ordered AlSe<sub>0.5</sub>S<sub>0.5</sub> (P2<sub>1</sub>/m)
functional: PBE+D3(BJ)
avg. NN distance at the Al site (4 neighbors): 2.443 Å

ordered Mg<sub>0.5</sub>Zn<sub>0.5</sub>O (R-3m), under biaxial strain of +0.75% in the (0001) plane
functional: rigid-ion Morse (force field)
mean atomic volume: 9.4 Å³/atom

ScBi<sub>2</sub>FeO<sub>6</sub> (R3)
functional: optB88-vdW
remark: not the ground state
net magnetization: 0.50 μB/atom

Cu<sub>3</sub>AsS<sub>4</sub> (Pmn2<sub>1</sub>), under biaxial strain of +1% in the (001) plane
functional: DFT-PBE
d<sub>max</sub> from Cu to its first coordination shell: 2.344 Å
relative change in the (001) interplanar spacing: -0.536 %

BaSrRu<sub>2</sub>O<sub>6</sub> (Fm-3m)
functional: SevenNet-0 (machine-learned potential)
B<sub>0</sub>: 142 GPa

Mg<sub>2</sub>CdZnO<sub>4</sub> (P4/mmm), under biaxial strain of -1% in the (100) plane
functional: HSE06@PBE
computed lowest direct bandgap: 3.626 eV

ScSbS<sub>3</sub>, two-dimensional (2D) nanosheet
functional: DFT-PBE
remark: doubtful
ionisation energy: 6.68 eV

beta-stannous telluride
functional: CHGNet 0.3.0 (machine-learned potential)
mean atomic volume: 33.0 Å³/atom
experiment: volume 31.55 Å³/atom (diffraction)